## tetragonal MgHfN2 [I-42d]
DFT (r2SCAN) results
calculated band gap: 2.94 eV

## HfNb2TiO8 [Cmm2], -3% uniaxial strain along [001]
LAK results
calculated band gap: 0.00 eV

## monoclinic SrLa2P2Cl2 [Cc], +0.5% isotropic strain within the (001) plane
HSE06@PBE results
calculated band gap: 1.89 eV

## Ni2Cu3Al5 [P4/mmm], +4.5% shear strain between [001] and [100]
DFT (r2SCAN) results
calculated band gap: 0.00 eV

## tetragonal ordered In0.5Ga0.25Al0.25As [P-4m2]
DFT-PBE results
remark: doubtful: the gap is so narrow that the bands may be crossed or inverted
calculated band gap: 0.05 eV

## hexagonal ordered W0.75Mo0.25Te2 [P-6m2], -1.2% strain applied along the [11-20] axis
HSE06@PBE results
calculated band gap: 1.09 eV

## orthorhombic SnAl2 [Immm], -1.6% isotropic strain within the (010) plane
DFT-PBE results
calculated band gap: 0.00 eV

## InAlPAs [Pm], on the lattice of InGaPAs
DFT (r2SCAN) results
calculated band gap: 1.59 eV

## trigonal PbGeSi6 [P3m1]
DFT-PBE results
calculated band gap: 0.00 eV

## tetragonal SrZnSi3 [I4mm]
DFT (r2SCAN) results
calculated band gap: 0.00 eV

## monoclinic ordered Sb2S1.5Se1.5 [P21/m], +1% biaxial strain parallel to (001), zero out-of-plane strain
hybrid DFT (HSE06) results
calculated band gap: 1.36 eV
observed: Sb2S1.5Se1.5 (alloy, Pnma): band gap = 1.33 eV (nanostructure, optical absorption)

## monoclinic AlB3N4 [Pm], +1% strain applied along the [100] axis
HSE06@PBE results
calculated band gap: 4.33 eV

## tetragonal TiTaO4 [P-421m]
hybrid DFT (HSE06) results
calculated band gap: 1.71 eV

## rhombohedral NiO [R-3m]
DFT-PBEsol results
calculated band gap: 0.70 eV
observed: band gap = 4.0 eV (powder, O K-edge x-ray emission and absorption)

## monoclinic InGa5P2As4 [Pm]
PBE0 results
calculated band gap: 2.11 eV

## monoclinic Ag2Cu3InSn2 [Pm], -1% isotropic strain within the (100) plane
DFT (r2SCAN) results
calculated band gap: 0.00 eV